First-principles data

Zn2Ta2O7 [Fd-3m] | r2SCAN | calculated band-gap energy: 2.37 eV
MoS₃, freestanding sheet | HSE06 | calculated band-gap energy: 0.94 eV
zinc-blende CdTe | WC | calculated band-gap energy: 0.64 eV [expt.: band gap = 1.5 eV (single crystal, 300 K, photoacoustic absorption edge)]
Mo₃TiSe₃Te₅ [P3m1] | rev-vdW-DF2 | calculated band-gap energy: 0.00 eV
Ta₂O₅ [Cmmm] | PBE | calculated band-gap energy: 2.16 eV [expt.: Ta2O5 (phase not stated): band gap = 4.0 eV]
ScCuO₂ [P6₃/mmc], cell parameters taken from CuInO₂ | PBE | calculated band-gap energy: 2.24 eV [expt.: unstrained ScCuO2 (phase not stated): band gap = 3.5 eV]
SnCrTe₃, freestanding sheet | MS2 | calculated band-gap energy: 0.30 eV
Al₂PN [P4̄m2] | HSE06 | calculated band-gap energy: 0.00 eV